Computed values

Q: What does HSE06@PBE give for MgBeSe2 (space group P3m1)?
A: The computed smallest direct gap is 3.622 eV.

Q: What does PET-OMAD-S (machine-learned potential) give for Ca₂AsI (space group R-3m)?
A: The V/N is 29.8 Å3/atom.
In the lab, Ca2AsI (R-3m) shows a volume of 31.10 Å³/atom (diffraction).